We ran DFT-r2SCAN on a neutral S vacancy (3-fold site) in La4MnOS6 (P63mc) (24-atom cell, from the pure elements) (remark: not the ground state) and found that its E_form is 4.5 eV. When Ta₃AlC₂ MAX phase is calculated with HISS, the density of states N(E) averaged over approximately EF ± 0.4 eV is 0.114 states/eV per atom. When Ge substituting for P (6-fold site) in CsRbAuP (Amm2) (1 in 8) is calculated with r2SCAN+D3(BJ), the substitution energy E_sub is 1.4 eV. When Ag₉Cu (P2/m, No. 10) is calculated with DFT-HSE06, the ΔEf is 0.0 eV per atom. We ran SevenNet-l3i5 (machine-learned potential) on La3AlO (Cmcm) and found that its ΔEf is -1.3 eV per atom. We ran DD-r2SCANH on the point defect Cl_O (site 2 of 3) in ZrMoO₅ (C2/c, No. 15) (sublattice concentration 1/20) (remark: doubtful) and found that its computed largest spacing between adjacent energy levels near the Fermi level is 3.293 eV. When the (010) U₂CrN₃ surface (Immm, No. 71) (5.5 Å thick film) is calculated with DFT (LDA), the surface formation energy is 2.7 J/m2. When Pb₃SnSe₄ (P4/mmm, No. 123) is calculated with DFT-r2SCAN, the ΔEf is -0.6 eV per atom. When the point defect Te_V in calcium metavanadate (C2/m, No. 12) (16.7% Te-doped) is calculated with DFT-PBEsol, the total spin magnetic moment of the cell is 0.999 Bohr magnetons and the max. atomic spin moment ms is 0.149 Bohr magnetons. When the point defect Se_O in pyrite-type zinc peroxide (sublattice concentration 1/32) is calculated with M08-HX, the computed largest spacing between adjacent energy levels near the Fermi level is 7.039 eV and the computed ε(lowest unoccupied) − ε(highest occupied) is 7.039 eV. In the lab, ZnO2 (Pa-3) shows a band gap of 4.6 eV (nanostructure, optical absorption). We ran DFT-r2SCAN on the point defect Sn_Al (next to 8 Al and 4 W) in W₂RuAl₅ (P4/mmm, No. 123) (sublattice concentration 1/20) and found that its unit cell dimension a is 3.818 Å, its c is 8.237 Å, its avg. dopant–NN distance (12 neighbors) is 2.859 Å and its relative change in mean atomic volume is 1.561 %. When ScPtIn₂ (I4/mmm, No. 139) is calculated with DFT-HSE06 (remark: doubtful), the density of states N(E) averaged over approximately EF ± 0.2 eV is 0.409 states/eV per atom. When the (110) surface of InMnI3 (C2/m) (8.5 Å film) is calculated with DFT-PBEsol (remark: not the ground state), the max. atomic spin moment ms is 4.329 Bohr magnetons. When As substituting for S (next to 3 Sn) in ZrSn3S4Se4 (C2/m) (12.5% As) is calculated with DFT-PBEsol, the density of states N(E) averaged over approximately EF ± 0.4 eV is 0.280 states/eV per atom. We ran PBEsol+D3(BJ) on SiGeO4 (I-4) and found that its computed Eg is 4.6 eV. When YAsS₄ (P1̄, No. 2) is calculated with PET-OMAD-S+D3(BJ) (machine-learned potential), the Hill-averaged shear modulus GH is 15.23 GPa, the Young's modulus (Voigt–Reuss–Hill average) is 38.61 GPa and the νH is 0.268. When the point defect Pt_Au in AuCu₃Al₂ (C2/c, No. 15) (sublattice concentration 1/8) is calculated with DFT-PBEsol, the density of states N(E) averaged over approximately EF ± 0.4 eV is 0.209 states/eV per atom. When the (010) BaPdO₃ surface (C2/m, No. 12) (5.6 Å thick film) is calculated with HISS (remark: doubtful: it includes the strain energy of another functional's geometry), the surface formation energy is 0.7 J/m2. When a neutral Mg vacancy (13-fold site) in Mg3Ag2Ga4Al2 (P-3m1) (44-atom cell) is calculated with BEEF-vdW, the density of states N(E) averaged over approximately EF ± 0.4 eV is 0.301 states/eV per atom. When the (010) surface of Cu5Sb (C2/m) (5.6 Å film) is calculated with SevenNet-0 (machine-learned potential), the surface formation energy is 1.0 J/m2. When a sheet of ScSiTe3 (P-31m) (2 layers) is calculated with rev-vdW-DF2, the computed Eg is 0.5 eV. We ran r2SCAN+rVV10 on the point defect Si_C in MgLa₂CoC (P4/mmm, No. 123) (sublattice concentration 1/6) and found that its density of states N(E) averaged over approximately EF ± 0.4 eV is 0.661 states/eV per atom. We ran r2SCAN+SOC on Mg₄IrCu (I422, No. 97) and found that its density of states N(E) averaged over approximately EF ± 0.4 eV is 0.262 states/eV per atom. We ran DFT-PBEsol on the neutral point defect As_Ga (site 2 of 3) in In₃Ga₃P₅As (Pm, No. 6) (24-atom supercell) and found that its total spin magnetic moment of the cell is 0.079 Bohr magnetons and its max. atomic spin moment ms is 0.014 Bohr magnetons.